According to GGA-PBE, SrTa2O6 (space group P-31m) has a volume of 15 Å³ per atom. Experiment gives SrTa2O6 (Pnma) a volume of 13.12 Å³/atom (diffraction).

At the r2SCAN+U level, VSiF6 (space group P-31c) shows a volume of 11 Å³ per atom.

According to GGA-PBE, LuTa2O5N (space group C2) has a volume of 13 Å³ per atom.

At the r²SCAN level, Ni4BeAl (space group P4/mmm) shows a volume of 10 Å³ per atom.

At the r²SCAN level, sodium iron arsenide (space group P4/nmm) shows a volume of 19 Å³ per atom.

At the r²SCAN level, stronalsite (Na2SrAl4Si4O16) shows a volume of 13 Å³ per atom. When it is measured, the volume is 12.84 Å³/atom (diffraction).

At the r²SCAN level, Cs2MnTe3O12 (space group R-3m) shows a volume of 14 Å³ per atom.

According to r2SCAN+rVV10, KPbBrF2 (space group Cmcm) has a volume of 22 Å³ per atom.